When LuNaSSe [I41md] is calculated with PBE, the static dielectric constant κ is 22.
When AlNbO4 [Pbcn] ((001) plane strained biaxially by +2.4%) is calculated with r2SCAN, the static dielectric constant κ is 122. Experimentally, unstrained AlNbO4 (C2/m) has a static permittivity of 12 (ceramic, microwave frequency).
We ran PBEsol on CdGa4O8Zn [F-43m] (pressurized to 10 GPa) and found that its static dielectric constant κ is 10.
We ran PBEsol on niningerite (MgS) and found that its static dielectric constant κ is 15. When it is measured, the static permittivity is 11 (rock salt).
We ran PBE on Cd2SSe [P3m1] (-3.6% biaxial (0001) strain at constant perpendicular cell length) (remark: doubtful) and found that its static dielectric constant κ is 10.
We ran LDA on w-BN [P63mc] (+2% uniaxial strain along [1-100], other dimensions held) and found that its static dielectric constant κ is 7. In experiments on unstrained BN (phase not stated), the static permittivity is 7.1 (298 K, from infrared measurement).
We ran PBEsol on GeO2 [I41/amd] and found that its static dielectric constant κ is 12. As measured, GeO2 (phase not stated) has a static permittivity of 7.44 (in the basal plane, 298 K, infrared).
We ran PBEsol on HfO8SnTi2 [P2] and found that its static dielectric constant κ is 19.
We ran PBE+D3(BJ) on SSe3W2 [Pmn21] ((001) plane strained biaxially by -0.75%) and found that its static dielectric constant κ is 13.
When Al4SSe3 [Pm] is calculated with PBE+D3(BJ) (remark: doubtful), the static dielectric constant κ is 8.
When SiC [P3m1] (+3% uniaxial strain along [0001]) is calculated with PBEsol, the static dielectric constant κ is 11. As measured, unstrained SiC (α, wurtzite type, P63mc) has a static permittivity of 10.2.
We ran PBEsol on AlInO3 [P63/mmc] (+1% uniaxial deformation along [0001]) and found that its static dielectric constant κ is 10.
We ran PBEsol on BaF4Zn [Cmc21] (-0.5% uniaxial deformation along [100]) and found that its static dielectric constant κ is 13.
We ran PBE on α-GaO4P [P3121] and found that its static dielectric constant κ is 6. Experimentally, it has a static permittivity of 6.1 (alpha-quartz type, single crystal, in the basal plane, 298 K, unclamped, at 1 kHz).
We ran PBE on LuO3Y [P3m1] (+3.6% biaxial (0001) strain at constant perpendicular cell length) and found that its static dielectric constant κ is 34.
We ran PBEsol on ThO2 [Fm-3m] and found that its static dielectric constant κ is 20. Experiment gives it a static permittivity of 18.9 (298 K).
When zinc-blende OZn is calculated with PBEsol (remark: doubtful), the static dielectric constant κ is 12. In the lab, OZn (P63mc) shows a static permittivity of 8.8 (longitudinal-mode transducer).
We ran PBEsol on Al6AsP5 [P-4m2] (pressurized to 4 GPa) (remark: doubtful) and found that its static dielectric constant κ is 10.
We ran PBE on cubic Na2S and found that its static dielectric constant κ is 7. Measurements on Na2S (Fm-3m) find a static permittivity of 5.
We ran LDA on AlAs2Ga [P-4m2] (lattice fixed to that of GaAlP2) (remark: doubtful) and found that its static dielectric constant κ is 12.
When fluorite CdF2 [Fm-3m] ((001) plane strained biaxially by -2.4%) is calculated with PBEsol, the static dielectric constant κ is 8. In the lab, unstrained CdF2 (cubic fluorite, Fm-3m) shows a static permittivity of 8 (radio-frequency impedance).
We ran PBEsol on CuAu-ordered GaAlN2 [P-4m2] and found that its static dielectric constant κ is 9.
We ran PBEsol on AlN [F-43m] and found that its static dielectric constant κ is 8. In the lab, AlN (F-43m) shows a static permittivity of 8.07 (film, from the ellipsometric dielectric function).
When AlGaP2 [Cm] ((001) plane strained biaxially by -0.8%) is calculated with PBEsol, the static dielectric constant κ is 12.
When CdCl2 [P-3m1] is calculated with PBE+D3(BJ), the static dielectric constant κ is 7.
When MgO2Zn [P3m1] ((0001) plane strained biaxially by -4.5%) is calculated with PBEsol, the static dielectric constant κ is 7.
When rock-salt OSr [Fm-3m] (+2% strain along the [001] axis, no transverse cell relaxation) is calculated with PBEsol, the static dielectric constant κ is 22. Measurements on unstrained OSr (Fm-3m) find a static permittivity of 13.3 (273 K, dielectric measurement at 2 MHz).
When rutile-type O2Si (pressurized to 8 GPa) is calculated with PBEsol, the static dielectric constant κ is 10. Measurements on O2Si (amorphous, fused quartz) at ambient pressure find a static permittivity of 3.9 (at 1 MHz).
When InGaP2 [P3m1] (-1.2% biaxial strain in the (0001) plane) is calculated with PBEsol (remark: doubtful), the static dielectric constant κ is 13.
We ran PBE on O2Ti-II and found that its static dielectric constant κ is 81. Experiment gives O2Ti (tetragonal) a static permittivity of 100 (at 1 MHz).
When LiPZn [F-43m] (+1% uniaxial deformation along [001]) is calculated with PBE, the static dielectric constant κ is 16. When unstrained LiPZn (zincblende, F-43m) is measured, the static permittivity is 9.6.
We ran PBE on C2HfSi [P3m1] (+1.5% [1-100]/[0001] shear strain) (remark: doubtful) and found that its static dielectric constant κ is 17.